First-principles data

As measured, InP (P63mc) has a band gap of 1.42 eV (nanostructure, 300 K, photoluminescence). HSE06 hybrid DFT gives wurtzite indium monophosphide a theoretical band gap of 1.4 eV. HSE06+D3 predicts that BiSiSe3 (P-31m) has a theoretical band gap of 0.9 eV. HSE06 hybrid DFT predicts that Be2Si2As3P (C2) has a theoretical band gap of 1.6 eV. Measurements on MgSiP2 (I-42d) find a band gap of 2.03 eV (chalcopyrite). GW (G0W0 from r2SCAN) gives chalcopyrite magnesium silicon diphosphide a theoretical band gap of 2.3 eV. G0W0 with spin-orbit coupling gives BaSrTa₂O₇ (Immm) a theoretical band gap of 4.2 eV. vdW-DF-cx predicts that Hf₃Se₅ (P31m) has a theoretical band gap of 0.0 eV. When Tl2Te3 (C2/c) is measured, the band gap is 0.7 eV (single crystal, conductivity and Hall effect). HSE06 hybrid DFT predicts that Tl2Te3 (Cc) has a theoretical band gap of 0.7 eV. r2SCAN0 gives Sc₁₁Ga₂₀TcO₄₈ (F222) a theoretical band gap of 4.5 eV.